Computed values

rock-salt BaTe [Fm-3m] by rSCAN => calculated band gap 1.92 eV
Pt5Ca [P6/mmm] by PW91 => calculated band gap 0.00 eV
omeiite (OsAs2) [Pnnm] by GW (G0W0 from PBE) => calculated band gap 0.98 eV [measured: optical gap 0.9 eV (at 300 K, by optical reflection, on a polycrystal)]
KTaO3 [Pm-3m], -1% biaxial strain in the (001) plane by r²SCAN => calculated band gap 2.61 eV [measured: KTaO3 (Pm-3m): band gap 3.5 eV (n-type)]
TlYTe2 [R-3m] by LDA (remark: doubtful: the gap is so narrow that the bands may be crossed or inverted) => calculated band gap 0.07 eV
KI [Fm-3m] by HSE06@PBE => calculated band gap 4.91 eV [measured: optical gap 5.8 eV (lowest absorption peak)]
rock salt RbCl, at p = 0.5 GPa by SCAN => calculated band gap 5.64 eV [measured: RbCl (Fm-3m) at ambient pressure: band gap 8.3 eV]
Ti2CGe MAX phase [P63/mmc], at 6 GPa by r²SCAN => calculated band gap 0.00 eV [measured: Ti2CGe (P63/mmc) at ambient pressure: band gap 0 eV (a metal, no gap)]